With PET-OMAD-S (machine-learned potential), we obtain for Ta₂GaC MAX phase (P6₃/mmc, no. 194) an E_f of -0.58 eV per atom. Calculations on V₆Ir₇Ga₈Al₈ (I4mm, no. 107) with PBE yield an E_f of -0.46 eV per atom. With PBE+D3(BJ), we obtain for CuSe (P4/nmm, no. 129) an E_f of -0.03 eV per atom. When CuSe (P63/mmc) is measured, the formation enthalpy is -39.6 kJ/mol (at 298 K, by calorimetry). Calculations on Ca₄AsSbO (I4mm, no. 107) with PBE (remark: doubtful: it includes the strain energy of another functional's geometry) yield an E_f of -1.66 eV per atom. Calculations on CdSn2ZnO4 (Imm2) with MACE-MPA-0 (machine-learned potential) yield an E_f of -1.24 eV per atom. With rev-vdW-DF2, we obtain for PbZnO₂ (P4/nmm, no. 129) an E_f of -1.21 eV per atom. With PBE, we obtain for ScInO₃ (Cm, no. 8) an E_f of -2.48 eV per atom. With WC, we obtain for ferroelectric LiTaO₃ (R3c, no. 161) (remark: doubtful: it includes the strain energy of another functional's geometry) an E_f of -2.86 eV per atom. In the lab, it shows a formation enthalpy of -1416 kJ/mol (rhombohedral, powder, 298 K, oxide melt solution calorimetry with thermochemical cycle). With r2SCAN, we obtain for alpha-quartz GeO₂ (P3₂21, no. 154) (remark: doubtful: it includes the strain energy of another functional's geometry) an E_f of -1.73 eV per atom. In the lab, GeO2 (P3221) shows a formation enthalpy of -550 kJ/mol (298 K, thermochemical tables). With LAK, we obtain for a 2D form of BN an E_f of -1.38 eV per atom. With r2SCAN, we obtain for YSc2As3 (P4/mmm) an E_f of -1.65 eV per atom. Calculations on SnSi4Ge5 (I-4m2) with PBEsol yield an E_f of 0.05 eV per atom.